Simulation summary

We ran PET-OMAD-S (machine-learned potential) on spinel Al₂MgSe₄ and found that its enthalpy of formation is -0.95 eV atom⁻¹.
When LaNiGe₂Sn (I4mm) is calculated with r2SCAN+rVV10, the enthalpy of formation is -0.59 eV atom⁻¹.
When CuAlSSe (I212121) is calculated with HSE06, the calculated electronic band gap is 2.63 eV.
We ran LDA on scheelite-type MoCaO₄ (remark: doubtful) and found that its harmonic mean of the directional hole effective masses is 2.007 mₑ.
We ran PBEsol on L12 Pt₃V ([001] axis strained uniaxially by -3%) and found that its atomic volume is 14.4 Å^3/atom. Experimentally, unstrained Pt3V (Pm-3m) has a volume of 14.59 Å³/atom (diffraction).
We ran PET-OMAD-S (machine-learned potential) on Sc2Se3 (R-3c) and found that its atomic volume is 23.6 Å^3/atom.
We ran PET-MAD-S 1.6 (machine-learned potential) on ZnMgSe₂ (Pmc2₁) and found that its atomic volume is 24.5 Å^3/atom.
We ran r²SCAN on CsKOsO4 (I-4) and found that its lowest zone-center optical phonon frequency (negative if imaginary) is 60.99 1/cm, its average electronic part of the relative permittivity is 2.377 and its orientationally averaged refractive index in the long-wavelength limit is 1.542.
When PbGe₂Si₂ (R3m) (at the lattice parameters of SnGe₂Si₂) is calculated with HISS (remark: doubtful), the calculated lowest direct bandgap is 0.346 eV.
We ran PET-MAD-S 1.6 (machine-learned potential) on LuLa₃Se₄F₄ (Imm2) and found that its atomic volume is 25.1 Å^3/atom.
We ran HSE06+D3 on MgSe (P4/nmm) and found that its calculated electronic band gap is 3.04 eV. Experimentally, MgSe (zincblende, F-43m) has a band gap of 4.0 eV.
We ran GW (G0W0 from r2SCAN) on PtTl₂Br₅Cl (I4mm) and found that its calculated electronic band gap is 2.88 eV.
We ran r²SCAN on HfSi₃C₄ (P4̄m2) (at the lattice parameters of TiSi₃C₄) and found that its lowest zone-center optical phonon frequency (negative if imaginary) is 121.2 1/cm.
We ran MACE-MPA-0 (machine-learned potential) on ZnAgPd₂ (Fm3̄m) and found that its atomic volume is 15.7 Å^3/atom.
We ran PBEsol on AlMn₂Ge (I4mm) ([110] axis strained uniaxially by +1%) (remark: without LO-TO splitting) and found that its maximum zone-center phonon frequency (no LO-TO splitting) is 431 1/cm.
When MgZnO2 (P4/nmm) is calculated with r²SCAN, the calculated electronic band gap is 2.69 eV. Measurements on Mg0.5Zn0.5O (alloy) find a band gap of 4.5 eV (film).